First-principles data

With DD-PBE0, we obtain for NaHCl2 (Pnnm) a calculated band gap of 8.83 eV.
Calculations on Ga3B2Sb5 (I-4m2) with r2SCAN meta-GGA (remark: doubtful: the gap is so narrow that the bands may be crossed or inverted) yield a calculated band gap of 0.12 eV.
Calculations on CrNi5C2N2 (Cm) (at 6 GPa) with DFT (PBEsol) yield a calculated band gap of 0.00 eV.
Calculations on ordered Ga2Sb1.5As3.5 (R3) with MS0 (remark: doubtful: the gap is so narrow that the bands may be crossed or inverted) yield a calculated band gap of 0.09 eV.
With r2SCAN meta-GGA, we obtain for CuVO3 (Im-3) (-0.8% biaxial strain in the (111) plane) a calculated band gap of 0.00 eV.
Measurements on Ba2GdSbO6 (Fm-3m) find a band gap of 4.46 eV (UV-Vis reflectance). Calculations on double perovskite Ba2GdSbO6 with HSE06 hybrid DFT yield a calculated band gap of 5.63 eV.
Measurements on N2 (Pa-3) find an optical gap of 8.5 eV (film, 6 K, VUV absorption). With DD-PBE0, we obtain for alpha-N (Pa-3) (at 8 GPa) a calculated band gap of 11.74 eV.
Calculations on CoPt2 (I4/mmm) (+1% biaxial strain in the (001) plane) with r2SCAN meta-GGA yield a calculated band gap of 0.00 eV.
Calculations on ZnBi2 (P-3m1) (+3.6% shear strain between [1-100] and [0001]) with HSE06 hybrid DFT yield a calculated band gap of 0.00 eV.
With r2SCAN meta-GGA, we obtain for ordered Sc0.625Ga0.375N (Cmm2) a calculated band gap of 1.47 eV.
With r2SCAN+D3(BJ), we obtain for TiAlBr6 (R-3) (remark: doubtful: the run may have ended in a false, metastable or unconverged electronic or spin state) a calculated band gap of 0.00 eV.
With AM05, we obtain for IrMgIn3 (Pm-3m) (on the lattice of CoMgIn3) a calculated band gap of 0.00 eV.
Calculations on Y3ScO6 (R3) (+0.8% uniaxial strain along [0001]) with revM11 yield a calculated band gap of 11.64 eV.
Calculations on LaPtSbO6 (P-31m) with LC-ωPBE yield a calculated band gap of 8.20 eV.
With DFT-LDA, we obtain for La2SiBr2 (R-3m) a calculated band gap of 0.30 eV.
With HSE06 hybrid DFT, we obtain for BaMgSbH (P4/nmm) a calculated band gap of 1.43 eV.
Calculations on NbMn2Ga (Fm-3m) (no spin) with AM05 yield a calculated band gap of 0.00 eV.
With r2SCAN+SOC, we obtain for RuPtNiAl (F-43m) a calculated band gap of 0.00 eV.
Calculations on SNF (P-421c) (at 3 GPa) with GW (G0W0 from r2SCAN) yield a calculated band gap of 5.64 eV.
With HSE06+D3, we obtain for Nb2Re2S7Te (Pm) (+1.5% uniaxial strain along [010]) a calculated band gap of 0.96 eV.
Calculations on ordered SnS0.75Te0.25 (Amm2) with MVS yield a calculated band gap of 0.00 eV.
Calculations on Ni4GaSn2Sb (I4/mmm) with SOGGA11 yield a calculated band gap of 0.00 eV.
With r2SCAN meta-GGA, we obtain for Ba3Ga4Ge2 (C2/m) (-0.75% biaxial strain in the (001) plane) a calculated band gap of 0.00 eV.
With DD-r2SCANH, we obtain for CsPdO6Br (P312) (+2.25% biaxial strain in the (11-20) plane) a calculated band gap of 3.81 eV.